We ran DFT-PBEsol on NaHg in R-3m, No. 166 (at 4 GPa) (remark: doubtful: the average over energy may be far from the value at the Fermi level itself, and can even change the other way) and found that its density of states within about 0.4 eV of the Fermi level is 0.339 states/eV per atom.

When Sc2HfZr3Zn6 in I4mm (+2% biaxial strain in the (001) plane) is calculated with AM05, the density of states within about 0.4 eV of the Fermi level is 0.743 states/eV per atom.

Experiment gives unstrained Mn2Ga5 (P4/mbm) an ordered moment of 1.777 μB (for Mn, neutron diffraction). When Mn<sub>2</sub>Ga<sub>5</sub> in P4/mbm, No. 127 (+3.6% biaxial strain in the (110) plane, other dimensions held) is calculated with DFT-HSE06, the density of states within about 0.4 eV of the Fermi level is 0.338 states/eV per atom, the spin polarisation near the Fermi level is -9.99 % and the largest spin moment on one atom is 3.846 μB.

When FeCoNi in Pnma, No. 62 is calculated with MS1, the density of states within about 0.4 eV of the Fermi level is 0.798 states/eV per atom, the spin polarisation near the Fermi level is -59.84 % and the largest spin moment on one atom is 2.736 μB.

We ran r²SCAN-L on YFe<sub>2</sub>Al<sub>2</sub> in I4/mmm, No. 139 (no spin) and found that its density of states within about 0.4 eV of the Fermi level is 1.143 states/eV per atom.

When W<sub>4</sub>Cr<sub>9</sub> in R-3m, No. 166 is calculated with DFT-HSE06, the density of states within about 0.4 eV of the Fermi level is 0.686 states/eV per atom.

We ran DFT-PBEsol on Hf<sub>4</sub>MoSi<sub>3</sub>C<sub>8</sub> in P3m1, No. 156 and found that its density of states within about 0.4 eV of the Fermi level is 0.244 states/eV per atom.

We ran DFT-PBEsol on CdLa<sub>5</sub>S<sub>8</sub> in I-4, No. 82 and found that its density of states within about 0.4 eV of the Fermi level is 0.356 states/eV per atom, its shear modulus (Hill average) is 30.63 GPa, its Young's modulus (Hill average) is 80.62 GPa, its elastic constant C11 is 127.0 GPa, its elastic constant C12 is 36.10 GPa and its elastic constant C13 is 49.03 GPa.

When Pt<sub>2</sub>Ni in Immm, No. 71 (no spin) is calculated with WC, the density of states within about 0.4 eV of the Fermi level is 1.817 states/eV per atom.

When ZrTiPd2Si2 in I-4 is calculated with DFT-PBEsol, the density of states within about 0.4 eV of the Fermi level is 0.817 states/eV per atom and the energy relative to the P-4m2 order with 100% unlike pairs is 462.0 meV/atom.

We ran HSE06+D3(BJ) on Hf<sub>3</sub>TaS<sub>2</sub>Te<sub>5</sub>Se in Pm, No. 6 and found that its density of states within about 0.4 eV of the Fermi level is 0.289 states/eV per atom.

When Ta<sub>3</sub>O<sub>8</sub> in Pmma, No. 51 is calculated with DFT-PBEsol, the density of states within about 0.4 eV of the Fermi level is 0.425 states/eV per atom.

When C<sub>20</sub>H<sub>16</sub>Br<sub>4</sub>FeS<sub>8</sub>Se<sub>8</sub> in P-1, No. 2 (-0.5% uniaxial strain along [010]) is calculated with r²SCAN+D3(BJ), the density of states within about 0.4 eV of the Fermi level is 0.110 states/eV per atom, the spin polarisation near the Fermi level is -38.42 %, the largest spin moment on one atom is 3.804 μB, the energy relative to the unstrained cell is -0.003 meV/atom and the uniaxial stress, positive in tension is -0.057 GPa.

We ran DFT-r2SCAN on monoclinic CoFeY2Ge4 in #5 (Amm2-ordered) and found that its density of states within about 0.4 eV of the Fermi level is 0.693 states/eV per atom.

We ran DFT-PBEsol on W3VS7Te in P3m1 (spins ferromagnetic) and found that its density of states within about 0.4 eV of the Fermi level is 0.203 states/eV per atom, its spin polarisation near the Fermi level is -23.43 % and its largest spin moment on one atom is 0.616 μB.

We ran OFR2 on Au<sub>6</sub>In<sub>5</sub>Bi in R32, No. 155 (+4.5% uniaxial strain along [1-100], other dimensions held) and found that its density of states within about 0.4 eV of the Fermi level is 0.396 states/eV per atom.

When Mn<sub>23</sub>C<sub>6</sub> in Fm-3m, No. 225 (at 1.5 GPa) is calculated with DFT-r2SCAN (remark: doubtful), the density of states within about 0.4 eV of the Fermi level is 0.704 states/eV per atom, the spin polarisation near the Fermi level is 6.14 % and the largest spin moment on one atom is 3.451 μB.

We ran HSEsol on AgIn5 in I4/mcm (remark: doubtful) and found that its density of states within about 0.4 eV of the Fermi level is 0.309 states/eV per atom.

When Ga<sub>3</sub>Al<sub>3</sub>N<sub>5</sub>P in Pmm2, No. 25 (-1.5% uniaxial strain along [010], other dimensions held) is calculated with DFT-PBEsol, the density of states within about 0.4 eV of the Fermi level is 0.056 states/eV per atom, the energy relative to the unstrained cell is 2.495 meV/atom and the uniaxial stress, positive in tension is -4.414 GPa.

When Pd8Mn in I4/mmm (spins alternating (101) planes) is calculated with OFR2, the density of states within about 0.4 eV of the Fermi level is 1.230 states/eV per atom and the largest spin moment on one atom is 3.941 μB.

When ZrMn<sub>6</sub>GaPb<sub>5</sub> in P-6m2, No. 187 is calculated with DFT-PBEsol (remark: not the ground state), the density of states within about 0.4 eV of the Fermi level is 0.645 states/eV per atom, the spin polarisation near the Fermi level is -8.68 % and the largest spin moment on one atom is 2.436 μB.

When SrNb<sub>2</sub>O<sub>5</sub> in Cmmm, No. 65 is calculated with DFT-PBEsol, the density of states within about 0.4 eV of the Fermi level is 0.216 states/eV per atom, the shear modulus (Hill average) is 104.4 GPa, the Young's modulus (Hill average) is 267.3 GPa, the highest zone-centre vibration of the computed cell is 662.4 cm⁻¹, the Poisson's ratio (Hill average) is 0.280 and the longitudinal speed of sound in a polycrystal is 7.550 km/s.

When U<sub>4</sub>ReOsAl<sub>6</sub> in P-3m1, No. 164 (+4.5% uniaxial strain along [0001]) is calculated with MS-B86bl, the density of states within about 0.4 eV of the Fermi level is 1.447 states/eV per atom, the spin polarisation near the Fermi level is 47.75 % and the largest spin moment on one atom is 2.079 μB.

When CrCu<sub>3</sub> in I4/mmm, No. 139 (on the lattice of CrAl3) is calculated with DFT-PBEsol, the density of states within about 0.4 eV of the Fermi level is 0.451 states/eV per atom, the shear modulus (Hill average) is 33.98 GPa, the Young's modulus (Hill average) is 85.52 GPa, the largest spin moment on one atom is 3.446 μB and the Poisson's ratio (Hill average) is 0.258.

We ran rev-vdW-DF2 on Mo3TiSe4Te4 in Pm and found that its density of states within about 0.4 eV of the Fermi level is 0.423 states/eV per atom.

We ran r²SCAN+rVV10 on YNi<sub>4</sub>B in P6/mmm, No. 191 (at 7.5 GPa) and found that its density of states within about 0.4 eV of the Fermi level is 0.528 states/eV per atom.

We ran DFT (LDA) on Ag<sub>6</sub>AsPTe<sub>8</sub> in Pm, No. 6 and found that its density of states within about 0.4 eV of the Fermi level is 0.306 states/eV per atom.

We ran DFT-r2SCAN on Pb3Si13 in R3m (+3% uniaxial strain along [0001], other dimensions held) and found that its density of states within about 0.4 eV of the Fermi level is 0.154 states/eV per atom, its energy relative to the unstrained cell is 9.501 meV/atom and its uniaxial stress, positive in tension is 4.160 GPa.

We ran DFT-r2SCAN on MgCu<sub>2</sub>O<sub>3</sub> in Pmmn, No. 59 (-1% uniaxial strain along [100]) (remark: doubtful: the average over energy may be far from the value at the Fermi level itself, and can even change the other way) and found that its density of states within about 0.4 eV of the Fermi level is 0.348 states/eV per atom.

When W<sub>3</sub>Ti<sub>2</sub>Si<sub>2</sub>C<sub>7</sub> in R3m, No. 160 (at 1.5 GPa) is calculated with DFT-PBEsol (remark: doubtful: the average over energy may be far from the value at the Fermi level itself, and can even change the other way), the density of states within about 0.4 eV of the Fermi level is 0.399 states/eV per atom.

We ran mBEEF on W<sub>3</sub>TaS<sub>2</sub>Se<sub>4</sub>Te<sub>2</sub> in P3m1, No. 156 (P3m1 order with 8% unlike pairs) and found that its density of states within about 0.4 eV of the Fermi level is 0.195 states/eV per atom.

When Y<sub>6</sub>IrS<sub>12</sub> in R-3, No. 148 is calculated with DFT-r2SCAN, the density of states within about 0.4 eV of the Fermi level is 0.614 states/eV per atom and the spin polarisation near the Fermi level is -31.11 %.